First-principles data

1. monoclinic CsBi4Te6 (caesium bismuth telluride) (C2/m, #12): r²SCAN volume 38.2 Å³/atom [measured: volume = 36.49 Å³/atom (293 K, diffraction)]
2. cubic Cr23C6 (Fm-3m, #225): LDA volume 9.6 Å³/atom [measured: volume = 10.41 Å³/atom (diffraction)]
3. monoclinic Na2Ti6O13 (disodium hexatitanate) (C2/m, #12): HSEsol volume 11.9 Å³/atom [measured: volume = 12.20 Å³/atom (diffraction)]
4. cubic potassium zinc trifluoride: PBE0 volume 13.5 Å³/atom [measured: volume = 13.29 Å³/atom (diffraction)]
5. B2 nickel monoaluminide: vdW-DF-cx volume 11.8 Å³/atom [measured: volume = 11.96 Å³/atom (diffraction)]
6. perite BiPbO2Cl: r²SCAN volume 19.7 Å³/atom [measured: volume = 19.49 Å³/atom (diffraction)]
7. γ-CuI (F-43m), on the r2SCAN+rVV10 structure: AFQMC (remark: in a supercell of 8 atoms, carried to the infinite crystal by the RPA) volume 27.6 Å³/atom [measured: volume = 27.74 Å³/atom (diffraction)]
8. rock salt strontium monotelluride: vdW-DF3-opt2 volume 36.6 Å³/atom
9. ZnBr2 (I41/acd): B3LYP (remark: it relaxed far from the starting structure) volume 40.4 Å³/atom [measured: volume = 29.42 Å³/atom (diffraction)]
10. LaAu2Ge2 (I4/mmm): PBE0 volume 20.9 Å³/atom
11. rock-salt PbTe (Fm-3m): GGA-PBEsol volume 33.5 Å³/atom [measured: volume = 33.61 Å³/atom (298 K, diffraction)]
12. 3R-copper(I) ferrite: r2SCAN+U volume 11.4 Å³/atom [measured: volume = 11.41 Å³/atom (diffraction)]
13. NaCl-type lithium bromide: HSE06+D3 volume 19.0 Å³/atom [measured: volume = 20.81 Å³/atom (diffraction)]
14. C15 V2Zr: revPBE+D3 volume 15.5 Å³/atom [measured: volume = 17.09 Å³/atom (diffraction)]
15. B19 PdTi: SCAN volume 15.3 Å³/atom [measured: PdTi (Pm-3m): volume = 16.08 Å³/atom (diffraction)]
16. trigonal MnBr2 (manganous bromide) (P-3m1, #164): revPBE+D3 (remark: D3 may have made this false) volume 25.4 Å³/atom